{"formula": "cubic Laves phase PrPt2", "xc": "revTPSS", "unit-cell parameter a [Å]": 7.728, "lab value": "a = 7.709 Å"}
{"formula": "BaSO4", "sg": "Pnma", "xc": "B3LYP", "unit-cell parameter a [Å]": 8.981, "cell parameter along the b axis [Å]": 5.597, "c [Å]": 7.266, "lab value": "a = 8.881, b = 5.454, c = 7.157 Å (293 K, diffraction, on the paper's own axes)"}
{"formula": "C1 S1 Ti2", "sg": "P6_3/mmc", "xc": "B3LYP", "K0 [GPa]": 180, "lab value": "bulk modulus = 191 GPa (powder, synchrotron X-ray diffraction in a diamond anvil cell to 47 GPa)"}
{"formula": "yttrium barium copper oxide (Ba2YCu3O7)", "sg": "Pmmm", "xc": "r2SCAN", "volume [Å3/atom]": 13.2, "lab value": "volume = 13.25 Å³/atom (diffraction)"}